compound  symmetry  system  experimental value  theory  remark  result
Fe$_2$Ni  Cmme, No. 67  -  -  r²SCAN  -  density of states N(E) averaged over approximately E$_F$ ± 0.2 eV 0.797 states/eV per atom; spin polarisation of the electronic states near the Fermi level -67.02 %; maximum atom-resolved spin moment 2.802 μB
barium zirconium trisulfide  P6$_3$/mmc, No. 194  -  BaZrS3 (distorted perovskite, Pnma): band gap = 1.85 eV (ceramic, optical measurement)  HSEsol  -  calculated E$_g$ 0.61 eV
SeSnTe  P3m1, No. 156  at a pressure of 2 GPa  -  GGA-PBE  -  density of states at the Fermi level 0.483 states/eV per atom; mean Fermi speed 6.985 10⁵ m/s
NbReSe$_2$Te$_2$  P3m1, No. 156  -  -  PBE+D3(BJ)  -  density of states N(E) averaged over approximately E$_F$ ± 0.2 eV 0.786 states/eV per atom; spin polarisation of the electronic states near the Fermi level 4.06 %
Si$_4$VW  Amm2, No. 38  -  -  GGA-PBE  -  formation enthalpy -0.13 eV atom⁻¹
CdI2-type hafnium(IV) selenide  -  shear strain of +2.25% between the [11-20] and [0001] directions  -  DFT-LDA  without LO-TO splitting  highest phonon wavenumber at q = 0 (without LO–TO splitting) 221 1/cm
double perovskite Ba$_2$LiO$_6$Os  -  -  -  GGA-PBEsol  doubtful: the smearing may have much effect on the result  magnetic moment per atom 0.00 μB per atom
h-BN  P63/mmc  +1.2% biaxial strain in the (0001) plane  unstrained BN (P63/mmc): optical gap = 5.96 eV (luminescence excitation)  non-SCC DFTB+LJ (tight binding)  -  calculated E$_g$ 3.37 eV